Calculations on Ta(Zr) (site 3 of 3) in Hf2Zr3NbN6 [P3m1] (doped with 11.1% tantalum) with DFT (PBEsol) yield a lattice constant a of 3.102 Å, a lattice constant c of 16.33 Å, a mean distance from the doped site to its 6 nearest neighbours of 2.222 Å and a change in volume per atom of -0.692 %. With HSE06 hybrid DFT, we obtain for neutral V(Zr) in a sheet of Zr2TiSe6 (36-atom supercell) (remark: doubtful) a net spin moment of the cell of 0.000 μB. When CdO (Fm-3m) is measured, the volume is 12.95 Å³/atom (diffraction). Calculations on zincblende CdO with DFT (PBE) yield a volume of 17 Å³/atom. Calculations on MgZnO2 [Cmmm] with PET-OMat-S (machine-learned potential) yield a volume of 13 Å³/atom. Calculations on CoIrNi2Si8 [R-3m] with MACE-MPA-0 (machine-learned potential) yield a shear modulus (Hill average) of 47.61 GPa, a Young's modulus (Hill average) of 131.0 GPa, an elastic constant C11 of 229.2 GPa, an elastic constant C12 of 137.2 GPa, an elastic constant C13 of 145.4 GPa and an elastic constant C33 of 276.9 GPa. In the lab, bulk NbS2Cl2 (C2/m) shows a band gap of 1.89 eV (single crystal, 298 K, indirect, optical absorption). With PBE+D3(BJ), we obtain for a 2D sheet of NbS2Cl2 [C2/m] (2L) a calculated band gap of 1.5 eV. With r2SCAN+D4, we obtain for MgSO4 [Cmcm] a hole mass (harmonic mean over directions) of 2.585 m_e. With PET-OMat-S (machine-learned potential), we obtain for the (11-20) surface of Li3Sb [P63/mmc] (6.8 Å film) a surface energy of 0.5 J/m2.